DFT results

According to LDA, monoclinic Rh1 Ru2 (space group C2/c, monoclinic) has a volume of 13.1 Å³/atom.
According to PBE, tetragonal Bi1 In1 La1 (space group I4_1md, tetragonal) has a theoretical band gap of 0.00 eV.
According to PBE, tetragonal Pb4 Se5 Sn1 (space group I4/mmm, tetragonal) (+1.6% strain applied along the [001] axis) has a mean transverse strain of -0.148 %.
According to PET-OMat-S (machine-learned potential), monoclinic Bi2 Ge2 Te5 (space group Cm, monoclinic) (-1.6% (001) biaxial strain) has an energy relative to the unstrained cell of 4.080 meV/atom and a mean in-plane stress, positive in tension of -1.202 GPa.
According to PET-OMat-S+D3(BJ) (machine-learned potential), Li8SnO6 (space group R-3) has a volume of 8.6 Å³/atom. When Li8SnO6 (R-3) is measured, the volume is 8.77 Å³/atom (diffraction).
According to PBEsol, trigonal Ba3 N4 O9 Si6 (space group P3, trigonal) has a lattice constant a of 7.279 Å, a lattice constant c of 6.767 Å, a density of 4.175 g/cm³, a mean distance to the nearest neighbour of 1.793 Å, a shortest distance from Ba to its first shell of neighbours of 2.689 Å and a longest distance from Ba to its first shell of neighbours of 3.141 Å.
At the PBE level, tetragonal Ni1 Pd6 Rh21 (space group P4mm, tetragonal) shows a volume of 14.2 Å³/atom.
According to SevenNet-l3i5 (machine-learned potential), hexagonal Cr1 Hf1 N2 (space group P-6, hexagonal) has a lowest optical phonon at the zone centre (negative if imaginary) of 101.4 cm⁻¹.